Calculated properties

We ran DD-RSH-CAM on triclinic Sr4Hf3TiO12 (space group P-1, triclinic) and found that its calculated largest gap near EF is 5.809 eV and its calculated gap between the highest occupied and lowest unoccupied levels is 5.809 eV.

We ran TM on Ti substituting for Ta (5-fold site) in KTaO3 (space group C2/m) (12.5% Ti) and found that its calculated largest gap near EF is 3.497 eV and its calculated gap between the highest occupied and lowest unoccupied levels is 0.165 eV. As measured, undoped KTaO3 (Pm-3m) has a band gap of 3.5 eV (powder, diffuse reflectance).

We ran HSE06 on a neutral barium vacancy (4-fold site) in monoclinic BaSn2O3 (space group C2, monoclinic) (36 atoms/cell) and found that its calculated largest gap near EF is 1.844 eV and its calculated gap between the highest occupied and lowest unoccupied levels is 0.000 eV.

We ran HSE06 on triclinic Ag3AsO4 (space group P-1, triclinic) and found that its calculated largest gap near EF is 1.292 eV and its calculated gap between the highest occupied and lowest unoccupied levels is 1.292 eV. As measured, Ag3AsO4 (P-43n) has an optical gap of 1.55 eV (from a Tauc plot for direct transitions, at an unstated temperature, by diffuse reflectance, on a powder).

When trigonal Hf3ZrSSe7 (space group P3m1, trigonal) is calculated with optB88-vdW, the calculated largest gap near EF is 0.406 eV and the calculated gap between the highest occupied and lowest unoccupied levels is 0.406 eV.

We ran HSE06 on ferroelectric LiNbO3 (space group R3c, rhombohedral) and found that its calculated largest gap near EF is 5.045 eV and its calculated gap between the highest occupied and lowest unoccupied levels is 5.045 eV. As measured, LiNbO3 (R3c) has an optical gap of 3.8 eV (optical absorption).

We ran HSE06 on an iodine atom occupying a sulfur lattice site (3-fold site) in monoclinic Ag2Cr2SiS6 (space group C2/m, monoclinic) (1 in every 18 substituted) (remark: not the ground state) and found that its calculated largest gap near EF is 1.527 eV, its calculated gap between the highest occupied and lowest unoccupied levels is 0.000 eV, its net magnetic moment of the simulation cell (spin only) is 17 μ_B and its maximum local spin moment is 2.978 μ_B.

We ran HSE06 on a neutral zinc-on-cadmium antisite defect (site 2 of 2) in triclinic Mg2Cd2Zn3S7 (space group P1, triclinic) (28 atoms/cell) and found that its calculated largest gap near EF is 3.157 eV and its calculated gap between the highest occupied and lowest unoccupied levels is 3.157 eV.

We ran PBEsol on orthorhombic CaLu2O4 (space group Cmcm, orthorhombic) and found that its calculated largest gap near EF is 2.881 eV and its calculated gap between the highest occupied and lowest unoccupied levels is 2.881 eV.

When Al substituting for Hg (next to 1 S and 3 Se) in Cd4Hg2S5Se (space group P3m1) (1 in 6) is calculated with PBEsol, the calculated largest gap near EF is 0.431 eV and the calculated gap between the highest occupied and lowest unoccupied levels is 0.000 eV.

When a neutral cadmium-on-mercury antisite defect in trigonal Cd5HgS3Se3 (space group P3m1, trigonal) (48 atoms/cell) is calculated with r2SCAN, the calculated largest gap near EF is 0.728 eV and the calculated gap between the highest occupied and lowest unoccupied levels is 0.728 eV.

We ran HSE06 on an indium atom occupying a tin lattice site in orthorhombic SnSi3Ge4 (space group Fmm2, orthorhombic) (1 in every 4 substituted) (remark: doubtful: the cell isn't fully relaxed) and found that its calculated largest gap near EF is 0.845 eV and its calculated gap between the highest occupied and lowest unoccupied levels is 0.000 eV.